Simulation summary

formula & space group & case & theory & remark & result & experiment \\
\hline
cubic SrReF6 & Fm-3m & - & SevenNet-0+D3(BJ) (machine-learned potential) & - & Voigt–Reuss–Hill shear modulus 18.65 GPa; aggregate Young's modulus Y (VRH) 50.88 GPa; single-crystal elastic constant C11 144.9 GPa; single-crystal elastic constant C12 20.89 GPa; single-crystal elastic constant C44 5.76 GPa; Voigt-Reuss-Hill Poisson ratio ν_VRH 0.364 & - \\
trigonal Ti6AuAs2 & P31m & neutral Ti-on-As antisite (Ti_As), 27-atom cell, from the pure elements & r2SCAN-L & doubtful: it includes the strain energy of another functional's geometry & ΔE_f 3.58 eV & - \\
(10-10)-oriented trigonal PtNi2Al3 surface & P-3m1 & 3.6 Å film & TM & - & work function Φ 4.32 eV & - \\
(100)-oriented tetragonal Na2MgSnSe4 surface & I-4 & 17.2 Å film & HISS & - & electron affinity 3.89 eV & - \\
tetragonal Ca2Au4AgGa3 & P-4m2 & neutral Ga interstitial (Ga_i), 30-atom cell, from the pure elements & PET-OMAD-S (machine-learned potential) & - & ΔE_f 0.74 eV & - \\
InAuAs2 & C2/m & neutral Au vacancy, 36-atom cell, from the pure elements & PBEsol & - & ΔE_f 1.32 eV & - \\
hexagonal Co3Si & P63/mmc & Ti-for-Co substitution (Ti_Co), 1 in 18 & r2SCAN+rVV10 & - & density of states within about 0.4 eV of the Fermi energy 0.996 states/eV per atom & - \\
rhombohedral InGa6P3As4 & R3m & Ge-for-Ga substitution (Ge_Ga) (site 1 of 6), 1 in 18 & r2SCAN+rVV10 & - & computed energy separation between the highest filled and lowest empty states 0.000 eV & - \\
monoclinic TaMo3Si2Ge6 & Pm & W-for-Mo substitution (W_Mo) (next to 5 Ge and 4 Si), 1 in 6 & r2SCAN & - & unit-cell parameter a 6.331 Å; b-axis length 3.422 Å; lattice constant c 8.616 Å; ⟨d⟩ from the doped site to its 9 NNs 2.659 Å; change in cell volume per atom -0.045 % & - \\
monoclinic ordered MoS0.5SeTe0.5 & Cm & freestanding sheet, 4 layers & HSE06+D3 & - & computed lowest direct bandgap 1.256 eV & - \\
ZrGeO4 & C2/c & In substituting for Ge, 1 in 4 & r2SCAN & - & unit-cell parameter a 7.034 Å; b-axis length 10.59 Å; lattice constant c 4.978 Å; ⟨d⟩ from the doped site to its 4 NNs 2.035 Å; change in cell volume per atom 3.950 % & - \\
monoclinic SnSi4Ge4C & Cm & - & MACE-MPA-0 (machine-learned potential) & - & volume 20.3 Å3/atom & - \\
monoclinic ordered Sn0.3Ge0.1Si0.6 & Cm & neutral Si vacancy defect (Vac_Si) (site 4 of 6), 30-atom cell, from the pure elements & AM05 & doubtful: it includes the strain energy of another functional's geometry & ΔE_f 1.31 eV & - \\
triclinic ordered PtSe1.5Te0.5 & P1 & - & r2SCAN+D3(BJ) & - & unit-cell parameter a 3.818 Å; b-axis length 6.421 Å; lattice constant c 6.423 Å; density 9.614 g/cm³; mean nearest-neighbour distance 2.543 Å; Se–neighbour distance averaged over the 3 closest atoms 2.538 Å & - \\
monoclinic ordered Mg0.25Cd0.625Hg0.125Te & Cm & Sb-for-Te substitution (Sb_Te) (site 4 of 6), 6.25% Sb & HSE06 & doubtful: a missing or small moment may come from starting with too little spin, or none & computed largest energy gap near the Fermi level 1.335 eV; cell spin magnetic moment 0.000 μB; largest local spin magnetic moment μ_spin 0.000 μB & - \\
orthorhombic TiNbW2Al12 & Pmmm & neutral Ti-on-Al antisite (Ti_Al) (site 4 of 6), 32-atom cell & r2SCAN & - & density of states within about 0.4 eV of the Fermi energy 0.339 states/eV per atom & - \\
(100)-oriented monoclinic Ir2Co surface & C2/m & 9.3 Å film & r2SCAN+rVV10 & - & density of states within about 0.2 eV of the Fermi energy 0.999 states/eV per atom; spin polarisation near the Fermi level -16.22 %; largest local spin magnetic moment μ_spin 2.150 μB & - \\
monoclinic FeNi4Al & C2/m & - & PBEsol & - & volume 10.9 Å3/atom & - \\
ScCoPdAl & F-43m & neutral Co vacancy, 32-atom cell & PBEsol+DMFT & - & largest long-lived d-shell local moment in the paramagnetic state 0.614 μB; maximum short-time (τ = 0) d-shell moment 1.499 μB & - \\
monoclinic ordered Mg0.5Zn0.5S0.75Te0.25 & Cm & - & r2SCAN+rVV10 & - & volume 23.0 Å3/atom & - \\
(11-20)-oriented trigonal In4N3As surface & P3m1 & 5.5 Å film & r2SCAN & - & mean nearest-neighbour distance 2.169 Å; height difference between the highest and lowest nuclei in the film 4.953 Å; shortest nearest-neighbor distance 2.063 Å & - \\
orthorhombic BaNb2O6 & Pbam & - & PBEsol & - & Voigt–Reuss–Hill shear modulus 59.97 GPa; aggregate Young's modulus Y (VRH) 155.4 GPa; Voigt-Reuss-Hill Poisson ratio ν_VRH 0.295; polycrystalline P-wave velocity 6.040 km/s; transverse sound velocity v_t of the polycrystalline aggregate 3.255 km/s & - \\
trigonal Ca2LaFe3O9 & P-3m1 & - & BEEF-vdW & - & density of states within about 0.4 eV of the Fermi energy 0.341 states/eV per atom; spin polarisation near the Fermi level -49.01 %; largest local spin magnetic moment μ_spin 2.824 μB & - \\
In6GaP3As4 & R3m & - & HSE06 & - & computed largest energy gap near the Fermi level 0.717 eV; computed energy separation between the highest filled and lowest empty states 0.717 eV & - \\
MgZn4Se4Te & Imm2 & (010) surface, 8.2 Å film & LDA & doubtful: it includes the strain energy of another functional's geometry & E_surf 0.53 J/m^2 & - \\
(100)-oriented monoclinic In2BiO5 surface & C2/c & 10.3 Å film & HSEsol+SOC & doubtful: the cell's symmetry or starting geometry may have kept it from a lower structure & work function Φ 5.73 eV & - \\
(001)-oriented orthorhombic Cs2IrOCl5 surface & Cmcm & 4.3 Å film & PBEsol & - & largest local spin magnetic moment μ_spin 0.727 μB & - \\
MgAl2TiO6 & R3 & S substituting for O (site 1 of 2), 1 in 24 & optB86b-vdW & doubtful: it includes the strain energy of another functional's geometry & ΔE_sub 5.31 eV & - \\
Al2O3 & P63/mmc & - & rigid-ion Morse (force field) & - & volume 8.8 Å3/atom & Al2O3 (R-3c): volume 8.47 Å³/atom (diffraction) \\
Ti3Co2Cu & P4/mmm & (110) surface, 4.2 Å film & SOGGA & - & computed bandgap 0.00 eV & - \\
Cd2AlIn3O8 & R-3m & - & TPSS & doubtful: it includes the strain energy of another functional's geometry & mixing energy relative to CdIn2O4 and CdAl2O4 in the Fd-3m structure 29.19 meV per atom & - \\
Ca2In4O7N & P1 & far pair & MACE-MPA-0+D3(BJ) (machine-learned potential) & - & energy of the pair relative to the two isolated defects 0.253 eV & - \\